First-principles data

| formula | symmetry | case | theory | remark | result | measured |
|---|---|---|---|---|---|---|
| hexagonal Sn1 Zr3 | P6₃/mmc | - | MACE-MPA-0 (machine-learned potential) | doubtful: the cell is unstable against strain in DFT | elastic constant C44 42.11 GPa; Poisson's ratio (Hill average) 0.422 | - |
| Fe6GaSi | P-6m2 | - | WC | doubtful: it includes the strain energy of another functional's geometry | formation energy -0.20 eV/atom | - |
| tetragonal Co2 W1 Zn1 | P4/mmm | - | HSE06 hybrid DFT | - | elastic constant C13 165.8 GPa; elastic constant C33 304.9 GPa; elastic constant C44 157.7 GPa; Poisson's ratio (Hill average) 0.269; longitudinal speed of sound in a polycrystal 5.599 km/s; transverse speed of sound in a polycrystal 3.146 km/s | - |
| rhombohedral Co2 Ga4 Ir1 Ni1 | R3̄m | - | GAM | - | net magnetic moment 0.22 μB/atom | - |
| monoclinic Ag1 Cu2 In5 | Cm | -0.8% biaxial strain in the (001) plane | r2SCAN meta-GGA | doubtful: the k-mesh, or the interpolation on it, may be too coarse | density of states within about 0.2 eV of the Fermi level 0.315 states/eV per atom | - |
| orthorhombic bismuth orthoniobate | Cmc2₁ | +2% uniaxial strain along [010] | TASK | - | computed band gap 3.14 eV | unstrained BiNbO4 (phase not stated): band gap 2.6 eV |
| Ba3Ag3AuIn2 | Cm | +1% biaxial strain in the (100) plane | DFT (PBEsol) | - | density of states within about 0.2 eV of the Fermi level 0.663 states/eV per atom; energy relative to the unstrained cell 1.066 meV/atom; mean in-plane stress, positive in tension 0.656 GPa | - |
| Sc3Sn | Pm-3m | - | MVS | - | density of states within about 0.2 eV of the Fermi level 1.877 states/eV per atom; mean Fermi velocity 2.284 10⁵ m/s | - |
| rhombohedral Cd4 Hg1 Se2 Te3 | R3m | - | MACE-MPA-0+D3(BJ) (machine-learned potential) | without LO-TO splitting | highest zone-center phonon frequency 177 cm-1 | - |
| CO2 | Pa-3 | at 3 GPa | DFT-LDA | - | volume 11.0 Å³/atom | CO2 (Pa-3) at ambient pressure: volume 14.82 Å³/atom (150 K, diffraction) |
| Ti3C2Si | P63/mmc | +2% biaxial strain in the (10-10) plane | PET-MAD-S 1.6 (machine-learned potential) | - | energy relative to the unstrained cell 10.64 meV/atom; mean in-plane stress, positive in tension 6.920 GPa | - |
| trigonal As2 Ca2 Sr1 | P3̄m1 | - | SevenNet-0 (machine-learned potential) | without LO-TO splitting | highest zone-center phonon frequency 190 cm-1 | - |
| V2CrIr9 | P4/mmm | - | HSE12 | - | computed band gap 0.00 eV | - |
| cubic Ni3 Ru5 | Im3̄m | - | AM05 | - | volume 12.3 Å³/atom | - |
| orthorhombic iridium diboride | Pmmn | - | r2SCAN meta-GGA | - | volume 9.6 Å³/atom | - |
| orthorhombic Hf2 Ni1 Si4 Ti1 | Pmm2 | - | PET-OMat-S (machine-learned potential) | - | lowest optical phonon at the zone centre (negative if imaginary) 40.01 cm⁻¹ | - |
| double perovskite Sr2AlTaO6 | Fm-3m | -1% uniaxial strain along [110] | TPSSh | - | computed band gap 4.53 eV | - |
| tetragonal B2 Fe2 Hf1 | I4/mmm | +1.5% biaxial strain in the (001) plane, other dimensions held | DFT (PBEsol) | - | mean distance to the nearest neighbour 2.123 Å; shortest distance from Hf to its first shell of neighbours 2.593 Å; longest distance from Hf to its first shell of neighbours 2.804 Å | - |
| cubic Cl6 Cs2 K1 V1 | Fm3̄m | - | PBEsol+SOC | doubtful: the average over energy may be far from the value at the Fermi level itself, and can even change the other way | density of states within about 0.2 eV of the Fermi level 0.780 states/eV per atom | - |
| cubic K2 O6 Ta1 Zr1 | Fm3̄m | - | DFT-LDA | - | lowest optical phonon at the zone centre (negative if imaginary) 127.7 cm⁻¹ | - |
| orthorhombic Ag2 Sn2 Sr1 | Pmmn | - | r²SCAN+SOC | doubtful | density of states within about 0.2 eV of the Fermi level 0.473 states/eV per atom | - |
| HfSnSe4 | P-3m1 | - | r²SCAN+D3(BJ) | - | volume 25.7 Å³/atom | - |
| trigonal C1 Ge14 Si1 | P3m1 | - | PET-OMat-S (machine-learned potential) | - | formation energy 0.19 eV/atom | - |
| trigonal Mg2 Pb1 Se1 Te2 | P3m1 | at 2 GPa | TPSSh | - | computed smallest direct gap 1.625 eV | - |